DFT results

MACE-MPA-0 (machine-learned potential) predicts that orthorhombic TaPd₂ (Cmcm) (+1.6% (001) biaxial strain, out-of-plane dimension fixed) (remark: doubtful) has an energy relative to the unstrained cell of 12.91 meV/atom and a mean in-plane stress, positive in tension of 7.678 GPa.
PBEsol predicts that tetragonal ordered GaAs₀.₅Sb₀.₅ (P4/nmm) has an energy of formation of 0.01 eV/atom.
PBEsol gives Ba4AsSbBr2 (P2/m) an elastic Debye temperature of 167.5 K.
r²SCAN+D4 gives monoclinic ordered Ga₀.₅Al₀.₅N (Cm) a calculated band gap of 3.47 eV.
HSE06 predicts that tetragonal copper aluminum diselenide (P4₂/m) (biaxially strained by +2.25% in the (001) plane) has a volume of 30.0 Å³/atom. In the lab, unstrained CuAlSe2 (I-42d) shows a volume of 21.54 Å³/atom (diffraction).
HSE06 gives tetragonal CrPd₄ (I4/m) (remark: not the ground state; without LO-TO splitting) a top optical phonon of 196 cm-1.
BEEF-vdW gives tetragonal Cs₃KAuCl₃ (P4/mmm) a volume of 45.0 Å³/atom.
PET-OMat-S (machine-learned potential) predicts that tetragonal SrAuIn₂Ge (I4mm) (ε_[110] = +1%, uniaxial) (remark: without LO-TO splitting) has a top optical phonon of 181 cm-1.
HSE06+BSE gives hexagonal InGaO₃ (P6₃/mmc) (sheared by +1.5% between the [0001] and [11-20] axes) a refractive index at 589 nm with excitons of 2.113.
PBEsol gives hexagonal NaGeAs (P6₃mc) a lowest optical phonon at the zone centre (negative if imaginary) of 40.14 cm⁻¹, a mean lattice thermal conductivity at 300 K of 3.325 W/(m K), a lattice thermal conductivity across the c axis at 300 K of 4.208 W/(m K), a lattice thermal conductivity along the c axis at 300 K of 1.557 W/(m K) and a mean lattice thermal conductivity at 300 K with a single isotope of each element of 3.378 W/(m K).
r2SCAN predicts that tetragonal Mn₆FeCoNi₄ (I4/mmm) has a volume of 12.2 Å³/atom.
RS-DDH predicts that Li5HF4 (R-3m) (+1% biaxial strain in the (0001) plane) has a calculated band gap of 8.68 eV.